DFT results

Zn3Al6SiP4Se8 (P2); HSE06; theoretical minimum direct band gap 2.76 eV; theoretical SOC-corrected band gap 2.68 eV
Sr2CaMg4Be2N6 (Cm); HSEsol; theoretical minimum direct band gap 2.84 eV; theoretical SOC-corrected band gap 2.77 eV; mass density 3.36 g/cm^3; formation energy with respect to competing phases 137 meV/atom
Li₂LaGdNb₂₀O₃₂ (P1, #1); HSE06; theoretical minimum direct band gap 1.16 eV
AgCuGaBS₄ (P222₁, #17); HSE06; theoretical minimum direct band gap 2.83 eV
ZnGa₃ON₃ (P1, #1); HSE06; theoretical minimum direct band gap 2.65 eV; theoretical SOC-corrected band gap 2.65 eV
vanadium(V) fluoride (VF₅) (P1, #1); HSE06; theoretical minimum direct band gap 4.91 eV
Sr₂ScSbO₆ (P2₁/c, #14); HSE06; theoretical minimum direct band gap 5.71 eV; theoretical SOC-corrected band gap 5.71 eV
LiCuGa2O4 (Pc); HSE06; theoretical minimum direct band gap 1.73 eV; theoretical SOC-corrected band gap 1.59 eV; mass density 5.00 g/cm^3; formation energy with respect to competing phases 66 meV/atom
BaLaH2OI (P4/nmm); HSE06; theoretical minimum direct band gap 4.55 eV; theoretical SOC-corrected band gap 3.92 eV
carborundum (SiC) (Pbam, #55); HSE06; theoretical minimum direct band gap 3.73 eV [lab value: SiC (3C, F-43m): smallest direct gap = 6.0 eV (298 K)]
Cs₂BeTi₃O₈ (P2₁, #4); HSE06; theoretical minimum direct band gap 4.38 eV; theoretical SOC-corrected band gap 4.38 eV
Zn₄S₃Cl₂ (Pmn2₁, #31); r2SCAN+rVV10; theoretical minimum direct band gap 2.34 eV
Ba₅Ag₂As₂S (C2/m, #12); HSE06; theoretical minimum direct band gap 1.44 eV; theoretical SOC-corrected band gap 1.11 eV
Al₃SbTe₆ (P3̄1c, #163); r2SCAN+rVV10; theoretical minimum direct band gap 1.99 eV
LiLa₃SiS₇ (P6₃, #173); HSE06; theoretical minimum direct band gap 2.92 eV; mass density 4.19 g/cm^3; formation energy with respect to competing phases -29 meV/atom [lab value: density = 4.218 g/cm³ (hexagonal, calculated from lattice parameters)]
Sc₃GaO₆ (R3̄, #148); r2SCAN; theoretical minimum direct band gap 5.05 eV
AlSiCN (P3m1, #156); HSE06; theoretical minimum direct band gap 4.93 eV
K2TiO2(O2) (Pbcn); HSE06; theoretical minimum direct band gap 5.02 eV; mass density 3.02 g/cm^3; formation energy with respect to competing phases 30 meV/atom
Zr₃O₅(SO₃) (P2₁/c, #14); r2SCAN; theoretical minimum direct band gap 2.68 eV
Ba₅Ta₂O₁₀ (Ama2, #40); HSE06; theoretical minimum direct band gap 4.35 eV; theoretical SOC-corrected band gap 4.25 eV
Cd5Zn(OH)S5Cl (Cm); HSE06+D3; theoretical minimum direct band gap 2.12 eV; theoretical SOC-corrected band gap 2.11 eV; mass density 4.64 g/cm^3; formation energy with respect to competing phases 59 meV/atom
In₃GaN₄ (I4̄2m, #121); HSE06; theoretical minimum direct band gap 0.96 eV; theoretical SOC-corrected band gap 0.95 eV
Zr2N2Po (P21/m); HSE06; theoretical minimum direct band gap 1.12 eV; theoretical SOC-corrected band gap 0.46 eV
Mg6AsPN2 (Imm2); HSE06; theoretical minimum direct band gap 2.36 eV; theoretical SOC-corrected band gap 2.31 eV
NaTaW3O12 (C2/c); SCAN; theoretical minimum direct band gap 3.55 eV
AgGa₅S₈ (P4̄, #81); HSE06; theoretical minimum direct band gap 2.25 eV; theoretical SOC-corrected band gap 2.23 eV
lithium gallium disulfide (LiGaS₂) (I4̄2d, #122); HSE06; theoretical minimum direct band gap 4.27 eV; theoretical SOC-corrected band gap 4.26 eV [lab value: LiGaS2 (orthorhombic Pna21): band gap = 4.15 eV (single crystal, optical absorption)]
BaSiN2 (Cmce); HSE06; theoretical minimum direct band gap 4.30 eV [lab value: band gap = 4.1 eV (powder, diffuse reflectance)]
magnesium difluoride (MgF₂) (P3̄1m, #162); HSE06; theoretical minimum direct band gap 9.47 eV [lab value: MgF2 (P42/mnm): optical gap = 11.8 eV (single crystal, approximate one-photon absorption edge)]
Sr₂La₂NiO₇ (C2, #5); HSEsol; theoretical minimum direct band gap 3.43 eV; theoretical SOC-corrected band gap 3.36 eV; mass density 6.55 g/cm^3; formation energy with respect to competing phases 35 meV/atom
B1 lead monotelluride; HSE06; theoretical minimum direct band gap 1.15 eV; theoretical SOC-corrected band gap 0.19 eV [lab value: smallest direct gap = 0.32 eV (rocksalt, 300 K), band gap = 0.29 eV (bulk)]
gadolinium digermanate (Gd₂Ge₂O₇) (P4₁2₁2, #92); HSE06; theoretical minimum direct band gap 5.69 eV; theoretical SOC-corrected band gap 5.68 eV; mass density 6.36 g/cm^3; formation energy with respect to competing phases -40 meV/atom [lab value: Gd2Ge2O7 (phase not stated): density = 6.7 g/cm³]